DFT results

Crystal	Space group	System	Functional	Remark	Result	measured
HfZr2Ru4Ge2Si2	Immm, no. 71	-	PET-OMat-S (machine-learned potential)	without LO-TO splitting	highest Γ-point phonon frequency 417 1/cm	-
Ag2CdSiS2Se2	C2	-	TASK	-	calculated VBM–CBM gap 1.94 eV	-
NiO	-	freestanding sheet, in the unit cell of SnO	GGA-PBEsol	doubtful	near-Fermi-level density of states (DOS, window half-width ≈ 0.2 eV) 1.060 states/eV per atom; maximum local spin moment 0.562 μ_B	-
Eu4MgIn3	R-3m, no. 166	-	PET-OMat-S (machine-learned potential)	-	polycrystalline shear modulus in the Voigt-Reuss-Hill approximation 15.54 GPa; VRH-averaged elastic modulus E 39.89 GPa; elastic tensor component C11 63.50 GPa; elastic tensor component C12 18.59 GPa; elastic tensor component C13 9.67 GPa; elastic tensor component C33 73.48 GPa	-
Co2Al3Ni3	Pm	-	PBEsol+DMFT	-	largest paramagnetic-state d-shell local moment at long times 0.471 μ_B; maximum instantaneous local moment of a d shell 1.424 μ_B; ratio of the quasiparticle effective mass to the band mass 1.682	-
MoH3F3	R3m, no. 160	under an applied pressure of 8 GPa	G0W0+BSE	-	EB of the lowest-lying direct exciton 2.184 eV; lowest bright exciton energy 3.322 eV; refractive index at 589 nm including excitonic effects 2.093	-
CoMo2Si2	C2/m, no. 12	-	PET-OMat-S (machine-learned potential)	-	bulk modulus B 220 GPa	-
Ga2S2Te	I41md, no. 109	uniaxial strain ∥ [100]: +0.5%	DSH	-	calculated VBM–CBM gap 3.49 eV	-
Cu3Au-type Ni3Sn	-	-	r²SCAN	-	a-axis length 3.691 angstrom; calculated density 9.731 g/cm^3; nearest-neighbor distance averaged over all atoms 2.610 angstrom; shortest bond length from Ni to its first coordination sphere 2.610 angstrom; longest Ni–X distance (X = first-shell neighbor) 2.610 angstrom	a = 3.734 Å (single crystal, single-crystal X-ray diffraction)
Mn3Ga5	Pmmm, no. 47	-	GGA-PBEsol	-	V/N 13.7 Å^3/atom	-
Fe3B	I-42m, no. 121	+1.5% (001) biaxial strain	HSE	-	magnetic moment per atom 1.96 μ_B/atom	-
Nb3Cu4	I4/mmm, no. 139	-	PBEsol+SOC	-	calculated VBM–CBM gap 0.00 eV	-
C5H10N2O2	C2/c, no. 15	-	GGA-PBEsol	doubtful: it includes the strain energy of another functional's geometry	formation energy from the elements -0.29 eV per atom	-
Nb2WRe5	Imm2, no. 44	-	MACE-MPA-0 (machine-learned potential)	-	formation energy from the elements 0.00 eV per atom	-
NiAuPd3Ga	P-6m2	-	PBEsol+SOC	-	near-Fermi-level density of states (DOS, window half-width ≈ 0.2 eV) 0.613 states/eV per atom	-
Pb3STeSe	C2/m	-2.4% biaxial strain in the (100) plane	r²SCAN	-	hole effective mass mh* harmonically averaged over directions 0.135 m₀; E(ε) − E(0) 7.439 meV atom⁻¹; mean in-plane stress σ∥ (positive = tensile) -1.682 GPa	-
Ti4SnS10	C2/m, no. 12	+1.2% (001) biaxial strain	HSE06+D3	-	a-axis length 13.32 angstrom; lattice parameter b 3.488 angstrom; cell parameter along the c axis 13.37 angstrom; calculated density 3.373 g/cm^3; nearest-neighbor distance averaged over all atoms 2.403 angstrom; shortest bond length from Ti to its first coordination sphere 2.350 angstrom	-
C7H4BrNO	P21, no. 4	under an applied pressure of 2 GPa	HSE06+D3	-	longest C–X distance (X = first-shell neighbor) 1.429 angstrom; relative volume variation -12.40 %	-
ordered CaPb2Se1.5S1.5	P2/m, no. 10	-	GGA-PBEsol	-	formation energy from the elements -1.05 eV per atom	-
TiAg2Al	P4/mmm, no. 123	-	GGA-PBEsol	-	near-Fermi-level density of states (DOS, window half-width ≈ 0.2 eV) 0.625 states/eV per atom; average vF 5.051 10⁵ m/s; maximum local spin moment 0.739 μ_B	-
ordered Hg0.5Zn0.5Se	Cm, no. 8	-	PET-MAD-S 1.6 (machine-learned potential)	-	V/N 26.1 Å^3/atom	-
InGaZnO4	R3m, no. 160	+1% (10-10) biaxial strain	GGA-PBEsol	-	V/N 11.8 Å^3/atom	-
Sc3Al	Pm-3m, no. 221	-	vdW-DF2	-	near-Fermi-level density of states (DOS, window half-width ≈ 0.2 eV) 1.507 states/eV per atom; average vF 2.130 10⁵ m/s; polycrystalline shear modulus in the Voigt-Reuss-Hill approximation 38.80 GPa; VRH-averaged elastic modulus E 96.43 GPa; elastic tensor component C11 102.2 GPa; elastic tensor component C12 42.61 GPa	-
B20 RhGe	P213, no. 198	-	r²SCAN	-	near-Fermi-level density of states (DOS, window half-width ≈ 0.2 eV) 0.249 states/eV per atom; total energy with respect to the Pnma structure 68.01 meV atom⁻¹	-